Calculated properties

Crystal	Space group	System	Theory	Remark	Result	expt.
monoclinic Cd₃Mg₂Se₂Te₃	Cm	-	DFT (PBEsol)	-	Hill-averaged shear modulus GH 13.89 GPa; Young's modulus E in the Hill approximation 37.57 GPa; isotropic Poisson ratio (VRH) 0.352; isotropic aggregate VP 3.500 km/s; polycrystalline transverse sound velocity 1.671 km/s	-
Ti2PdNi2	P4/mbm	-	EAM (force field)	without LO-TO splitting	maximum zone-center phonon frequency (no LO-TO splitting) 346 cm⁻¹	-
rhombohedral HfRe₃S₄Te₄	R3m	neutral S monovacancy (next to 1 Hf and 2 Re), 24-atom cell, chemical potentials of the pure elements	optB86b-vdW	doubtful: it includes the strain energy of another functional's geometry	formation energy 3.8 eV	-
tetragonal Au₂Cu	I4/mmm	Ag-for-Au substitution, 1 out of 18	DFT (PBEsol)	-	substitutional energy 0.0 eV	-
Fe2Pt	Fd-3m	neutral Fe vacancy, 24-atom cell	DFT (PBEsol)	-	mean density of states in a window of roughly ±0.4 eV centred on EF 0.850 states/eV per atom; spin polarisation in the vicinity of the Fermi level -8.53 %; net spin magnetisation per cell 40.05 μB; maximum site-projected spin moment 2.545 μB	-
cubic NdRu₄Sb₁₂	Im3̄	-	HSE06 hybrid DFT	-	mean density of states in a window of roughly ±0.4 eV centred on EF 0.388 states/eV per atom; spin polarisation in the vicinity of the Fermi level 4.38 %; maximum site-projected spin moment 3.159 μB	-
monoclinic Ge₄SSe₃Sn₄Te₄	Cm	-	r²SCAN+rVV10	-	V/N 27 Å³/atom	-
monoclinic Bi₃S₂SbTe₄	Pm	-	r²SCAN+rVV10	doubtful: it includes the strain energy of another functional's geometry	formation energy -0.3 eV atom⁻¹	-
ScAl4N5	Cm	-	AM05	-	calculated largest Eg near the Fermi energy 2.843 eV; calculated energy of the lowest unoccupied state relative to the highest occupied state 2.843 eV	Sc0.20Al0.80N (wurtzite, P63mc): band gap 5.4 eV (film, optical absorption)
rhombohedral La₂Rh	R3̄m	(112̄0)-oriented surface, 4.2 Å slab	HSE06 hybrid DFT	doubtful: it includes the strain energy of another functional's geometry	surface energy γ 0.9 J/m²	-
orthorhombic As₂K₂Si	Ibam	Se-for-As substitution, 1 out of 12	PET-OMat-S (machine-learned potential)	-	substitutional energy -0.5 eV	-
Zr3W3Al2C4	P3m1	neutral W-on-Zr antisite (site 3 of 3), 48-atom cell, from the pure elements	PET-MAD-S 1.6 (machine-learned potential)	-	formation energy 3.0 eV	-